DFT results

* Ba2OTe [P4/nmm], Br substituting for O, 1 in 8: DD-PBE0 theoretical maximum gap around the Fermi energy 2.128 eV, net spin magnetization integrated over the cell 1 Bohr magnetons, max. atomic spin moment m$_s$ 0.013 Bohr magnetons; vs observed: Ba2OTe (P4/nmm): optical gap = 2.93 eV (for light polarised perpendicular to c, at an unstated temperature, by optical absorption, on a thin flake of a single crystal)
* orthorhombic cobalt phosphosulfide(010) slab [Pmn2$_1$], 17.5 Å slab: r2SCAN+rVV10 theoretical band gap 0.00 eV; vs observed: bulk CoPS (pyrite-type derivative, tetragonal): band gap = 0.4 eV (298 K)
* hexagonal Nb$_3$Se$_4$ [P6$_3$/m]: HSE06 DOS within ~0.4 eV of E$_F$ 0.271 states/eV per atom
* Mg4La2PdAu [Amm2], neutral N interstitial, 32-atom cell, from the pure elements: TM (remark: doubtful: it includes the strain energy of another functional's geometry) formation energy E$_f$ -1.36 eV